Pb6 Te7 Zn1 (I4/mmm, no. 139) by MACE-MPA-0 (machine-learned potential) => softest optical mode frequency at q = 0 (negative if unstable) -100.9 cm^-1
Mo1 O6 W1 (R3m, no. 160), uniaxial [0001] strain of +1% by PET-MAD-S 1.6 (machine-learned potential) (remark: without LO-TO splitting) => maximum zone-center phonon frequency (no LO-TO splitting) 1030 cm^-1
Br2 Pt1 S1 (P21/m, no. 11), +1% (100) biaxial strain by rVV10 => volume per atom 25.6 Å³ per atom
Ag2HgGeSSe3 (Cm), +1% biaxial strain in the (001) plane by r2SCAN => a-axis lattice constant 8.324 Å, b-axis length 8.383 Å, c 7.191 Å, ρ 6.118 g/cm3, mean distance to the closest neighbouring atom 2.414 Å, shortest Ag nearest-neighbour distance 2.494 Å
Al4 N3 P1 (Cm, no. 8) by HSE06 => theoretical bandgap energy 1.19 eV
rhombohedral Sb (R-3m, no. 166) by r2SCAN+D3(BJ) => ρ 6.508 g/cm3, mean distance to the closest neighbouring atom 2.917 Å, a-axis lattice constant 4.309 Å, c 11.59 Å, Sb-site bond length averaged over the 3 nearest neighbours 2.917 Å [experiment: density = 6.7 g/cm³ (cast), a = 4.31, c = 11.25 Å (rhombohedral)]
C1 Dy2 N2 O2 (P-3m1, no. 164) by PBEsol => theoretical bandgap energy 0.00 eV
Mg3 O4 Zn1 (Pmmm, no. 47), pressure: 12 GPa by BLYP => volume per atom 9.4 Å³ per atom
HfTiMoCo (P4mm), on the lattice of HfTiMoPt by optB88-vdW => net spin moment 0.08 μB/atom
Ba1 Bi1 K1 (F-43m, no. 216) by r2SCAN+D4 => ΔH_f -0.86 eV atom⁻¹
H2 Hf1 Se1 (I4mm, no. 107) by PET-OMat-S (machine-learned potential) (remark: without LO-TO splitting) => maximum zone-center phonon frequency (no LO-TO splitting) 1639 cm^-1
wurtzite CdO, uniaxial [1-100] strain of -1% by PBEsol (remark: without LO-TO splitting) => maximum zone-center phonon frequency (no LO-TO splitting) 438 cm^-1 [experiment: unstrained CdO (rocksalt, Fm-3m): highest zone-centre phonon = 262 cm⁻¹ (infrared measurements)]
Y2PS (C2/m) by r2SCAN => volume per atom 22.1 Å³ per atom
calcium-intercalated graphite (CaC6) by HSE06 => volume per atom 10.3 Å³ per atom
scheelite-type CaMoO4 (I41/a, no. 88) by SG4 => theoretical bandgap energy 3.42 eV [experiment: band gap = 3.87 eV (powder, optical band gap)]
As4 Ge2 Hg1 Mg1 (I-4, no. 82) by r2SCAN => theoretical bandgap energy 0.32 eV